akimotoite (MgSiO3) (R-3) by DFT (LDA) → volume 8.6 Å³ per atom [measured: volume 8.75 Å³/atom (diffraction)]
SnSi7Ge8 (I-4m2, no. 119), neutral Sn antisite on the Ge site (next to 3 Si and 1 Sn), 32-atom cell, chemical potentials of the pure elements by DFT (LDA) → formation energy 0.63 eV